Simulation summary

Compound, Space group, System, measured, Theory, Remark, Result
B20 nickel monosilicide, "P213, #198", -, NiSi (Pnma): formation enthalpy = -86.3 kJ/mol, PBE, -, heat of formation -0.4 eV/atom
Zr5SiN8, "I-4, #82", -, -, HSE06@PBE, -, calculated minimum direct energy gap 2.552 eV
PtFe4, "R-3m, #166", -, -, MACE-MPA-0 (machine-learned potential), -, heat of formation -0.1 eV/atom
La2ZnO4, "I4/mmm, #139", +1.12% shear strain between [110] and [001], -, PBE, -, directionally averaged hole effective mass (harmonic mean) 0.678 m_0
Pb2ZnN2, I4/mmm, -, -, PBEsol, -, V/N 18 Å3/atom
Nb2HfPb3O9, "Cmmm, #65", +1% uniaxial strain along [010], -, PBE, -, longest Nb bond length in the first coordination shell 2.059 Å; average transverse strain -0.351 %
Ni9Mo2Ti, "R3m, #160", "+1% uniaxial strain along [0001], other dimensions held", -, PET-OMat-S (machine-learned potential), -, "E(ε) − E(0) 1.197 meV per atom; σ (uniaxial, tension positive) 3.230 GPa"
GaInSe2, -, "isolated sheet, +3.2% uniaxial strain along a shortest lattice vector", -, r2SCAN, doubtful, electron affinity 4.5 eV